Simulation summary

With BEEF-vdW, we obtain for VPtGa (space group #189) (remark: doubtful) a ΔH_f of -0.37 eV atom⁻¹.
With Stillinger-Weber (force field), we obtain for ordered HgSe0.75S0.25 (space group #38) (remark: without LO-TO splitting) a highest optical phonon frequency at Γ of 343 1/cm.
With PBEsol, we obtain for LaAuPdGe2 (space group I-4m2) a ρλ figure of merit for basal-plane transport of 16.78 10⁻¹⁶ Ω m², a ρλ along the c-axis of 9.595 10⁻¹⁶ Ω m², a Poisson's ratio (Voigt–Reuss–Hill average) of 0.331, an isotropic aggregate V_P of 4.120 km/s, a transverse wave speed c_T in a polycrystalline solid of 2.070 km/s and a θ_D from the mean sound velocity of 256.3 K.
With PBEsol, we obtain for A15 Nb3Ge (uniaxially strained by +3% along [001]) (remark: doubtful) an elastic strain energy of 4.367 meV atom⁻¹.
Calculations on HfNi2Si2 (space group #139) (at a pressure of 5 GPa) with HSEsol yield a cell volume per atom of 12.8 Å^3/atom.
Calculations on YZrAl4 (space group #216) with r2SCAN yield an electronic density of states near the Fermi level (within about 0.2 eV) of 0.333 states/eV per atom, a Hill-averaged shear modulus G_H of 86.19 GPa, a polycrystalline Young's modulus (Hill) of 201.8 GPa, an elastic stiffness c11 of 229.3 GPa, an elastic stiffness c12 of 38.59 GPa and an elastic stiffness c44 of 80.58 GPa.
With PBEsol, we obtain for Li2SrSe2 (space group #164) a θ_D from the mean sound velocity of 311.2 K.
With PBEsol, we obtain for VIr2Zn (space group #123) a ΔH_f of -0.40 eV atom⁻¹.
Calculations on NiPt3 (space group #166) with HSE06 (remark: doubtful) yield a cell volume per atom of 14.5 Å^3/atom.
With PET-MAD-S 1.6 (machine-learned potential), we obtain for Ca4Mg2SbAsBi2 (space group Cm) (remark: without LO-TO splitting) a highest optical phonon frequency at Γ of 267 1/cm.
Calculations on BeCu2SnSeS3 (space group P1) (at 5 GPa) with r2SCAN0 yield a theoretical electronic band gap of 2.75 eV.
With PET-MAD-S 1.6 (machine-learned potential), we obtain for ordered BeZnS0.5Te1.5 (space group #25) a lowest zone-center optical phonon frequency (negative if imaginary) of 54.80 1/cm, an orientation-averaged phonon thermal conductivity at 300 K of 12.95 W/(m·K) and a direction-averaged lattice contribution to the thermal conductivity at 300 K with every element isotopically pure of 13.76 W/(m·K).
Calculations on AuAsCO (space group P21/m) with LDA yield a ΔH_f of 0.02 eV atom⁻¹.
Calculations on Hf2SSe2Te (space group P3m1) (-0.75% uniaxial strain along [11-20]) with rVV10 yield a cell volume per atom of 26.2 Å^3/atom.
Calculations on FeSi2 (space group #123) with LDA yield a cell volume per atom of 12.0 Å^3/atom. Experiment gives it a volume of 12.88 Å³/atom (diffraction).
With PBEsol, we obtain for ordered AgCdInTe0.5Se2.5 (space group #1) (in the Ag2Zn2In2TeSe5 lattice) a lowest zone-center optical phonon frequency (negative if imaginary) of 13.55 1/cm.
With optB88-vdW, we obtain for TaMo4 (space group #2) an electronic density of states near the Fermi level (within about 0.4 eV) of 0.536 states/eV per atom.
Calculations on PtAuIn (space group #74) with PBEsol yield a cell volume per atom of 20.6 Å^3/atom.
Calculations on LuCN2F (space group #63) (in the LaCN2F lattice) with HSE06 yield a theoretical electronic band gap of 4.46 eV.
With r2SCAN, we obtain for Sc2SbSe (space group #123) (remark: without LO-TO splitting) a highest optical phonon frequency at Γ of 258 1/cm.
With PBEsol, we obtain for Ti3PtZn2 (space group #99) an elastic stiffness c33 of 188.0 GPa, an elastic stiffness c44 of 99.79 GPa, a free-carrier plasma energy averaged over all directions of 2.596 eV, an ab-plane unscreened plasma frequency of 3.098 eV, an ω_p ∥ c of 1.015 eV and a ρ_0λ averaged over transport directions of 18.50 10⁻¹⁶ Ω m².
With MACE-MPA-0 (machine-learned potential), we obtain for ordered Al0.75Ga0.25As0.5Sb0.5 (space group #5) a Hill-averaged shear modulus G_H of 29.03 GPa, a polycrystalline Young's modulus (Hill) of 74.75 GPa, a highest Gamma-point phonon wavenumber of the calculated cell of 313.2 1/cm, a mixing enthalpy with respect to I-42d Al2AsSb and I-42d Ga2AsSb of -1.707 meV atom⁻¹, a Poisson's ratio (Voigt–Reuss–Hill average) of 0.287 and an empirically estimated Vickers hardness of 4.384 GPa.
Calculations on C5Si3 (space group #6) with r2SCAN yield a cell volume per atom of 9.2 Å^3/atom.
Calculations on Nb3Ru (space group Immm) with WC yield a cell volume per atom of 16.4 Å^3/atom.
Calculations on chalcopyrite CdGeP2 (space group #122) (under biaxial strain of +1% in the (001) plane, other dimensions fixed) with PBE0 yield a theoretical electronic band gap of 2.18 eV. As measured, unstrained CdGeP2 (I-42d) has a band gap of 1.8 eV.
With PET-OMat-S (machine-learned potential), we obtain for MnAs2 (space group #58) a lowest zone-center optical phonon frequency (negative if imaginary) of 89.72 1/cm.
Calculations on Ti2VGe6 (space group C222) with PBEsol yield a bulk modulus of 135 GPa.
Calculations on CdAlAsS (space group #160) with r2SCAN yield a density ρ of 4.288 g/cm3, a ⟨d_NN⟩ of 2.400 Å, a cell parameter a of 4.056 Å, a c-axis lattice parameter of 20.09 Å and a mean bond length between the As site and its 4 nearest neighbours of 2.495 Å.
Calculations on ordered Mg0.25Cd0.75O (space group #215) (uniaxially strained by +1.5% along [110]) with PBEsol (remark: without LO-TO splitting) yield a highest optical phonon frequency at Γ of 489 1/cm.
With AM05+SOC, we obtain for VCu3 (space group Pm-3m) a theoretical electronic band gap of 0.00 eV.
Calculations on Ti2N2O (space group #139) with SevenNet-0+D3(BJ) (machine-learned potential) yield a ΔH_f of -1.96 eV atom⁻¹.
Calculations on Cd2Cu (space group #123) with MACE-MPA-0 (machine-learned potential) yield a Hill-averaged shear modulus G_H of 9.60 GPa, a polycrystalline Young's modulus (Hill) of 27.31 GPa, an elastic stiffness c11 of 74.53 GPa, an elastic stiffness c12 of 53.92 GPa, an elastic stiffness c13 of 53.35 GPa and an elastic stiffness c33 of 64.01 GPa.